Calculated properties

According to DFT (LDA), CaH2 (Fm-3m) (-0.5% biaxial strain in the (001) plane) has a calculated band gap of 0.0 eV.
According to r2SCAN+rVV10, Fe2NbZr3 (P4/mmm) (in the unit cell of Ti3NbFe2) has a calculated band gap of 0.0 eV.
According to DFT (LDA), 1T-Te2Ti (P-3m1) (biaxially strained by -1% in the (11-20) plane) has a calculated band gap of 0.0 eV. Experimentally, unstrained Te2Ti (P-3m1) has a band gap of 0 eV (metallic, no gap).
At the CAM-B3LYP level, Cu2CdGeTe4 (I-42m) (+3% shear strain between [110] and [001]) shows a calculated band gap of 2.8 eV.
At the DFT (r2SCAN) level, CaPb2SSnTe3 (Pm) shows a calculated band gap of 0.9 eV.
According to DFT (r2SCAN), LiOPTi (Pmma) has a calculated band gap of 0.0 eV.
According to rev-vdW-DF2, S4SbSc5Te5 (P3m1) has a calculated band gap of 0.0 eV.
According to hybrid DFT (HSE06), Cd3HgS4 (R-3m) has a calculated band gap of 0.5 eV.
According to r2SCAN+SOC, CuNiPtTi (Pmmm) (at 6 GPa) has a calculated band gap of 0.0 eV.
At the N12-SX level, AlYZn (P6_3/mmc) shows a calculated band gap of 0.0 eV.
At the OFR2 level, MnOsSi2 (P21) shows a calculated band gap of 0.0 eV.
According to hybrid DFT (HSE06), AuInSr (Pnma) has a calculated band gap of 0.0 eV.
According to DFT (LDA), Al2InP3 (C2/m) (at 1.5 GPa) has a calculated band gap of 0.4 eV.
At the TM level, NiPt (Pmma) (at 9 GPa) shows a calculated band gap of 0.0 eV. Experimentally, Pt0.5Ni0.5 (alloy, disordered fcc, Fm-3m) at ambient pressure has a band gap of 0 eV (a metal, no gap).
According to HISS, CrHf2N5Zr2 (Immm) (opposite spins on successive (001) layers) has a calculated band gap of 0.0 eV.
According to HSE06+D3(BJ), HfS4Se2Ti2 (P-3m1) (in the unit cell of HfZr2S4Se2) has a calculated band gap of 1.1 eV.
At the DFT (PBEsol) level, α-cristobalite GeO2 (P4_12_12) (ε_[110] = -1.6%, uniaxial) shows a calculated band gap of 3.4 eV. In experiments on unstrained GeO2 (rutile, P42/mnm), the band gap is 4.68 eV (10 K, optical absorption).
At the DFT (LDA) level, As2BGa2P (Imm2) (biaxially strained by +2% in the (001) plane) shows a calculated band gap of 0.3 eV.
At the hybrid DFT (HSE06) level, GePbSn2 (P-6m2) (biaxially strained by -1.6% in the (10-10) plane) shows a calculated band gap of 0.0 eV.
According to DFT (PBEsol), LuSe2 (Pmmn) (ε_[100] = +1.5%, uniaxial) (remark: doubtful: the cells may differ in a second way, such as a distortion that only some of them made, so their differences needn't come from the stated change) has a calculated band gap of 0.0 eV.
At the GAM level, C10H18Br2N4Te2Sn (P-1) shows a calculated band gap of 2.7 eV.
According to rev-vdW-DF2, Br2HfS2 (C2/m) (biaxially strained by +3% in the (001) plane) has a calculated band gap of 1.6 eV.
At the HISS level, Ag5Au2 (I4/mmm) (biaxially strained by +2% in the (100) plane) shows a calculated band gap of 0.0 eV.
At the DD-r2SCANH level, Ga2N5Sc3 (I-4m2) (biaxially strained by -3.6% in the (001) plane) shows a calculated band gap of 3.1 eV.
At the vdW-DF level, Co2Mg3Sc2 (C2/m) (ε_[001] = -1.6%, uniaxial) shows a calculated band gap of 0.0 eV.
At the TM level, Pt2S2Se4V (P-3m1) (nonmagnetic calculation) shows a calculated band gap of 0.0 eV.
According to GW (G0W0 from r2SCAN), Li8O8SnZr (Amm2) has a calculated band gap of 5.8 eV.
According to HSE12s, BHf4P3 (Pm-3m) (at 3 GPa) has a calculated band gap of 0.0 eV.
According to DFT (r2SCAN), Mo2Ag2CoAl3 (P4mm) has a calculated band gap of 0.0 eV.
At the ωB97X level, RbKH2S2O6 (P1) (+3% uniaxial strain along [001]) shows a calculated band gap of 11.5 eV.
At the optB88-vdW level, Cu3NbS4 (P-43m) (in the unit cell of Cu3VS4) shows a calculated band gap of 1.7 eV.
At the rVV10 level, tetragonal CHN (at 2 GPa) shows a calculated band gap of 5.9 eV.